formula; space group; system; theory; remark; result; lab value
ScIn3N4; Pm-3m; -; PBE0; doubtful: the step to a band edge, which was taken from another method's bands, may not hold here; calculated band gap 1.68 eV; -
Cu3Au-type MnNi3; -; -2.25% biaxial strain in the (001) plane; MEAM (force field); -; "strain energy 8.109 meV per atom; average in-plane normal stress (+ tensile, − compressive) -5.321 GPa"; -
ordered MgHf0.5Ti0.5O3; Fm-3m; -; DFT (PBE); doubtful; hole effective mass mh* harmonically averaged over directions 1.511 mₑ; -
TiSn3S8; R-3m; +1% uniaxial strain along [1-100]; SevenNet-l3i5 (machine-learned potential); -; "strain energy 0.375 meV per atom; applied uniaxial stress (σ > 0 for tension) 0.509 GPa"; -
Dy4RhNi6Sn6 intermetallic; Im-3m; -; DFT (PBE); -; volume 18.9 Å³/atom; -
vacancy-ordered double perovskite Rb2PtBr6; -; -; DFT (PBE); -; electron effective mass 0.57 mₑ; -
Ag3Zn3CdSn intermetallic; Pmm2; -; MACE-MPA-0 (machine-learned potential); -; volume 19.2 Å³/atom; -
K3ClBr2; P3m1; P3m1 order with 12% unlike pairs; PBE+D3(BJ); doubtful: it includes the strain energy of another functional's geometry; energy relative to the P-6m2 ordering with 38% unlike pairs 0.705 meV per atom; -
cubic ZrOS; -; -; DFT (PBEsol); -; volume 15.4 Å³/atom; volume 15.40 Å³/atom (diffraction)
NiAs-type MnSb; P63/mmc; -; DFT (PBE); not the ground state; "direction-averaged resistivity scaling figure of merit (ρ0λ) 10.31 10⁻¹⁶ Ω m²; in-plane ρ0 × λ (⊥ c) 10.10 10⁻¹⁶ Ω m²; ρ0 × λ (∥ c) 10.78 10⁻¹⁶ Ω m²"; -
FeNbSe4; P-6m2; +2.4% biaxial strain in the (0001) plane; r2SCAN meta-GGA; -; net spin moment 0.36 μ_B/atom; -
tin copper oxide (Sn3CuO4); P4mm; -; PBE+D3(BJ); -; "DOS within ~0.2 eV of EF 0.220 states/eV per atom; spin polarisation in the vicinity of the Fermi level -0.21 %; largest atomic spin magnetic moment 0.449 Bohr magnetons"; -
Cs2SiF6; Fm-3m; on the lattice of Tl2SiF6; SCAN; -; electron effective mass 0.50 mₑ; -
SiO2; P6222; +0.75% uniaxial strain along [1-100]; r2SCAN meta-GGA; -; calculated band gap 6.28 eV; unstrained SiO2 (amorphous, fused silica): band gap 9.0 eV (298 K)
lead mercury telluride (PbHgTe2); R-3m; at 2 GPa; r2SCAN meta-GGA; -; "unit-cell parameter a 4.424 Å; unit-cell edge length c 21.39 Å; ρ 9.112 g/cm3; mean nearest-neighbour (NN) spacing 3.085 Å; shortest center-to-vertex distance in the Hg coordination polyhedron 3.054 Å; longest Hg–neighbour distance in the first coordination sphere 3.054 Å"; -
cesium lead cadmium chloride (Cs2PbCdCl6); P4/mmm; +1% biaxial strain in the (001) plane; HSE06@PBE; -; calculated band gap 2.06 eV; -
BiPbO2; P63/mmc; -; MACE-MPA-0 (machine-learned potential); -; bulk modulus K 70 GPa; -
WN; P63mc; -; SCAN; doubtful: it includes the strain energy of another functional's geometry; formation energy from the elements -0.02 eV/atom; WN (δ, WC-type, P-6m2): formation enthalpy -24.5 kJ/mol (298 K)
TaWMo2Se8; Pmm2; +2.4% biaxial strain in the (010) plane; PBE+D3(BJ); -; "unit-cell parameter a 3.397 Å; lattice parameter b 12.52 Å; unit-cell edge length c 5.891 Å; ρ 7.877 g/cm3; mean nearest-neighbour (NN) spacing 2.557 Å; shortest center-to-vertex distance in the W coordination polyhedron 2.551 Å"; -
ruthenium cobalt nickel silicide (RuCo2NiSi8); Cm; at 12 GPa; r2SCAN meta-GGA; -; DOS within ~0.4 eV of EF 0.301 states/eV per atom; -
RuCoAl2 intermetallic; P4/mmm; -; revPBE; -; Debye temperature ΘD from the average sound velocity 555.5 K; -
Ga5P3As2; R3m; -; DFT (PBE); -; volume 22.0 Å³/atom; -
indium strontium nitride (InSrN); P4_2/mmc; -; DFT (PBE); -; "ρ 5.275 g/cm3; mean nearest-neighbour (NN) spacing 2.390 Å; unit-cell parameter a 4.346 Å; unit-cell edge length c 7.217 Å; mean bond length between the In site and its 2 nearest neighbours 2.173 Å"; -
SnSeTe; -; sheet, +3.6% biaxial strain in its plane; PW91; doubtful; ionization energy 5.47 eV; -
aluminum chloride (AlCl3); C2/m; +1.5% biaxial strain in the (001) plane; HSE06 hybrid DFT; -; calculated band gap 6.58 eV; -
ordered Hf0.5Ti0.5O2; Pmmm; +4.5% shear strain between [100] and [001]; r2SCAN meta-GGA; -; calculated band gap 2.29 eV; Hf0.5Ti0.5O2 (orthorhombic, Pbcn): optical gap 3.42 eV (nanostructure, nanocrystalline sputtered film, allowed indirect transition, optical transmission)
LaCu2 intermetallic; P6/mmm; -; SCAN; -; "DOS within ~0.2 eV of EF 0.587 states/eV per atom; ⟨vF⟩ 5.703 10⁵ m/s"; -
α-Mg3Sb2; -; -; optB86b-vdW; without LO-TO splitting; highest Γ-point phonon frequency 246 cm⁻¹; -
In2Al2N3P; Pmm2; on the lattice of Ga2Al2N3P; DFT-LDA; -; "mean nearest-neighbour (NN) spacing 1.940 Å; mean bond length between the In site and its 4 nearest neighbours 2.125 Å"; -
TiTaNbRu3 intermetallic; Amm2; -; DFT-LDA; doubtful: it includes the strain energy of another functional's geometry; formation energy from the elements -0.38 eV/atom; -
lutetium gallium scandium sulfide (Lu2GaScS6); P-6m2; -; MACE-MPA-0 (machine-learned potential); -; bulk modulus K 77 GPa; -
hafnium tantalum niobium carbide (Hf2Ta2NbC5); R-3m; -1% biaxial strain in the (0001) plane; optB88-vdW; -; DOS within ~0.2 eV of EF 0.268 states/eV per atom; -